Computed values

Compound & Symmetry & experiment & Theory & Remark & top zone-centre optical mode [1/cm] \\
\hline
BiLa$_3$O$_4$Se$_3$ & Amm2, orthorhombic & - & r2SCAN & without LO-TO splitting & 441 \\
Cs$_3$SiF$_7$ & P4/mbm, tetragonal & - & r2SCAN & without LO-TO splitting & 746 \\
ordered Sr$_{0.5}$Ca$_{0.5}$As & P$\bar{6}$2m, hexagonal & - & r²SCAN+rVV10 & without LO-TO splitting & 240 \\
Ge$_7$F$_{16}$ & Cc, monoclinic & - & r²SCAN+rVV10 & without LO-TO splitting & 623 \\
AlSrSiH & P3m1, trigonal & - & r2SCAN & without LO-TO splitting & 1286 \\
KLaSiC$_4$N$_8$ & P2$_1$2$_1$2, orthorhombic & - & r2SCAN & without LO-TO splitting & 2286 \\
FeLa$_3$SiS$_7$ & P6$_3$, hexagonal & - & r2SCAN & without LO-TO splitting & 548 \\
Nb$_3$SiP$_6$O$_{24}$ & R3, rhombohedral & - & r2SCAN & has imaginary modes; without LO-TO splitting & 1312 \\
AgSO$_4$·H$_2$O & P$\bar{1}$, triclinic & - & r2SCAN & without LO-TO splitting & 3367 \\
VCdNaO$_4$ & Cmcm, orthorhombic & - & r2SCAN & has imaginary modes; without LO-TO splitting & 870 \\
TaMn$_2$S$_6$ & C2/m, monoclinic & - & r²SCAN+rVV10 & without LO-TO splitting & 395 \\
OsNa$_4$H$_6$ & R$\bar{3}$c, rhombohedral & - & r2SCAN & without LO-TO splitting & 1817 \\
åkermanite-type CuSr$_2$Si$_2$O$_7$ & - & - & r2SCAN & without LO-TO splitting & 1014 \\
huntite-type TmAl$_3$B$_4$O$_{12}$ & - & - & r2SCAN & without LO-TO splitting & 1345 \\
FeCa$_6$N$_5$ & P6$_3$/mcm, hexagonal & - & r2SCAN & without LO-TO splitting & 707 \\
Nd$_3$WO$_9$B & P6$_3$, hexagonal & - & r2SCAN & without LO-TO splitting & 1314 \\
LaCO$_3$F & P$\bar{6}$2m, hexagonal & - & r2SCAN & without LO-TO splitting & 1466 \\
ZnSiAsP & I2$_1$2$_1$2$_1$, orthorhombic & - & r2SCAN & without LO-TO splitting & 464 \\
PdAg$_2$Cl$_4$ & Cmce, orthorhombic & - & r2SCAN & has imaginary modes; without LO-TO splitting & 319 \\
LaZrSbO6 & P312 & - & r2SCAN & without LO-TO splitting & 658 \\
rock-salt NaH & - & highest zone-centre phonon 500.3 cm⁻¹ (powder, zone-centre TO phonon) & r2SCAN & without LO-TO splitting & 540 \\
MgIn2Te4 & P-42m & - & r²SCAN+rVV10 & without LO-TO splitting & 266 \\
MnZn$_2$TeO$_6$ & C2/c, monoclinic & - & r²SCAN+U & without LO-TO splitting & 723 \\
TcC$_3$O$_3$Cl & I$\bar{4}$3m, cubic & - & r²SCAN+rVV10 & without LO-TO splitting & 2117 \\